{"compound": "LiAuF6", "space_group": "R-3", "system": "+0.8% biaxial strain in the (0001) plane", "method": "SevenNet-0 (machine-learned potential)", "softest optical mode frequency at q = 0 (negative if unstable) [1/cm]": 86.85}
{"compound": "orthorhombic NiGe", "space_group": "Pnma", "system": "at 9 GPa", "method": "DFT (PBE)", "V/N [Å^3/atom]": 13, "experiment": "NiGe (Pnma) at ambient pressure: volume 13.40 Å³/atom (diffraction)"}
{"compound": "TiS2", "space_group": "Pca21", "system": "on the lattice of HfS2", "method": "DFT-LDA", "m_e* [m_0]": 1.73, "experiment": "TiS2 (C6 (CdI2 type), P-3m1): electron mass 1.5 m_e (9e+20 carriers per cm³, 298 K, n-type, slightly Ti-rich)"}
{"compound": "trigonal ordered GaSe0.5S0.5", "space_group": "P3m1, trigonal", "method": "r2SCAN+D3(BJ)", "remark": "doubtful", "m_e* [m_0]": 0.59}